DFT results

At the r2SCAN level, the (103) face of tetragonal CsZn4As3 (space group P4/mmm) shows a surface energy of 0.34 J m⁻².
According to r2SCAN, WFeB (space group Pnma) has a maximum local magnetic moment of 1.99 μB, a μ_0M_s of 0.00 T, an absolute value of the spin polarization at EF of 0.00 % and an energy by which FM order is favored over the best competing order of -64 meV per magnetic atom. Experiment gives WFeB (Pnma) an ordered moment of 0.8 μB (for Fe, 8 K, neutron powder diffraction).
According to a search for surface states (r2SCAN+rVV10), rhombohedral TlPrTe2 (space group R-3m) (remark: a narrow gap among heavy atoms, without spin-orbit coupling; 4f levels left out) has a semilocal-DFT surface bandgap of 0.72 eV.
At the HSE06 level, SmCuS2 (space group P21/c) (remark: 4f levels left out) shows a calculated electronic band gap of 2.10 eV.
According to r2SCAN+rVV10, zincblende magnesium selenide has a hydrogenic donor ionization energy ED of 74.4 meV, an effective Bohr radius of a hydrogenic donor of 14.7 Å and a total (electronic + ionic) dielectric constant ε0 for screening of a point charge of 6.6.
At the optB86b-vdW level, trigonal zirconium tungstate (space group P-3m1) shows a net magnetization of 0.00 μB per atom.
According to HSEsol, trigonal NaCaLuF6 (space group P3) has an E_f of -3.94 eV per atom.
According to r2SCAN, V54S (space group P4/mmm) (no spin) has a mean atomic volume of 13.3 Å3/atom.